First-principles data

Compound, Symmetry, Case, Method, Remark, Result, measured
trigonal Mn2SeTe, "P3m1, no. 156", with the lattice vectors of Cd2SeTe, MACE-MPA-0 (machine-learned potential), -, shear modulus (Hill average) 16.29 GPa; Young's modulus (Hill average) 41.83 GPa; elastic constant C11 51.23 GPa; elastic constant C12 20.57 GPa; elastic constant C13 20.33 GPa; elastic constant C33 67.17 GPa, -
orthorhombic SrLi2Pd intermetallic, "Cmcm, no. 63", -, DFT-LDA, -, energy of formation -0.3 eV per atom, -
orthorhombic VCo5Ga6 intermetallic, "Immm, no. 71", "biaxial ε_∥ = +3%, (010) plane", SevenNet-l3i5 (machine-learned potential), -, "energy relative to the unstrained cell 6.899 meV/atom; mean in-plane stress, positive in tension 3.235 GPa", -
ZrScTi2V2Ru2, P-4m2, -, PET-OMat-S (machine-learned potential), -, bulk modulus 131 GPa, -
orthorhombic C2H6Te2, "P212121, no. 19", -, HSE06+D3(BJ), -, mean electron mass 1.00 electron masses, -
TiS, I41md, -, GFN1-xTB (tight binding), -, volume 16 Å³ per atom, TiS (R-3m): volume 14.86 Å³/atom (diffraction)
monoclinic C16H6N4O4, "P21, no. 4", P = 3 GPa, DFT-LDA, -, computed smallest direct gap 1.321 eV, -
TiSi4C5, R3m, -, optB88-vdW, -, computed band gap 1.1 eV, -
trigonal Li7Ag2 intermetallic, "P-31m, no. 162", -, rSCAN, -, density of states within about 0.2 eV of the Fermi level 0.336 states/eV per atom, -
tetragonal Ta3Pb intermetallic, "I-42m, no. 121", -, PET-MAD-S 1.6 (machine-learned potential), -, bulk modulus 138 GPa, -
tetragonal Co2TaAl intermetallic, "P4/mmm, no. 123", -, GGA-PBEsol, -, elastic Debye temperature 433.1 K, -
hexagonal vanadium germanide (V5Ge3), "P63/mcm, no. 193", uniaxial [1-100] strain of -1%, PBEsol+DMFT, -, computed band gap 0.0 eV, "unstrained V5Ge3 (I4/mcm): band gap 0 eV (metallic, no gap)"
orthorhombic magnesium cadmium zinc telluride (Mg2CdZnTe4), "Pmm2, no. 25", -, GGA-PBEsol, -, energy relative to the P-4m2 order -3.589 meV/atom, -
Ba7In3O2, Cmmm, -, r2SCAN meta-GGA, -, bulk modulus 33 GPa, -
cubic WPt7 intermetallic, "Fm-3m, no. 225", -, GGA-PBEsol, -, volume 15 Å³ per atom, -
MgZn4O5, Immm, -, r2SCAN meta-GGA, -, longest distance from Zn to its first shell of neighbours 2.149 Å, -
cubic chromium iridium germanide (CrIr2Ge), "Fm-3m, no. 225", -, HSE06 hybrid DFT, -, computed band gap 0.0 eV, -
triclinic tantalum oxide (Ta2O5), "P-1, no. 2", -, HSE06+D3, -, mean electron mass 0.80 electron masses, -
PdSe2, C2/c, -, r2SCAN+D3(BJ), -, bulk modulus 58 GPa, -
tetragonal Ga2PdCo2IrMn2, "P-4m2, no. 115", -, SevenNet-l3i5 (machine-learned potential), -, energy of formation -0.3 eV per atom, -
HgZnSe2, P63mc, -, PET-OMat-S (machine-learned potential), without LO-TO splitting, top optical phonon 213 cm⁻¹, -
Cu2AlIn5P4S4, I-42m, -, MACE-MPA-0 (machine-learned potential), without LO-TO splitting, top optical phonon 394 cm⁻¹, -
Be2SeS, P-4m2, -, SevenNet-0 (machine-learned potential), -, volume 16 Å³ per atom, -
rhombohedral lead iridium bismuth oxide (Pb2IrBiO6), "R-3, no. 148", -, r2SCAN meta-GGA, -, lowest optical phonon at the zone centre (negative if imaginary) 77.25 cm⁻¹, -
orthorhombic strontium bismuth fluoride (SrBiF5), "Immm, no. 71", -, HSE06 hybrid DFT, -, density 4.346 g/cm³; mean distance to the nearest neighbour 2.262 Å; lattice constant a 4.449 Å; lattice constant b 7.341 Å; lattice constant c 9.163 Å; mean distance from the Bi site to its 6 nearest neighbours 2.248 Å, -
hexagonal HgCsNO3Cl2, "P63/mmc, no. 194", "biaxial ε_∥ = -0.5%, (10-10) plane", MACE-MPA-0 (machine-learned potential), -, volume 23 Å³ per atom, -
orthorhombic vanadium iron carbide (V2FeC2), "Cmc21, no. 36", -, TPSS, -, density of states within about 0.2 eV of the Fermi level 0.752 states/eV per atom; spin polarisation near the Fermi level -5.10 %; largest spin moment on one atom 1.363 μB, -
monoclinic hafnium zirconium silicide (HfZr3Si8), "Cm, no. 8", "ordered, space group Cm", r2SCAN+D3(BJ)-ATM, -, density of states within about 0.4 eV of the Fermi level 0.252 states/eV per atom, -
CsKUBr6, F-43m, +1% biaxial strain in the (111) plane, HSE03, -, net moment 0.2 μB per atom, -
Mg2RuH6, Fm-3m, at 12 GPa, r2SCAN-L, doubtful, hole mass (harmonic mean over directions) 8.343 m_e, -
cubic palladium silver boride (Pd6Ag2B), "Fm-3m, no. 225", -, MACE-MPA-0 (machine-learned potential), -, longitudinal speed of sound in a polycrystal 4.184 km/s; transverse speed of sound in a polycrystal 2.029 km/s; elastic Debye temperature 274.3 K, -
monoclinic C4H4N8, "P21/c, no. 14", P = 4 GPa, r2SCAN+D4, doubtful, hole mass (harmonic mean over directions) 2.204 m_e, -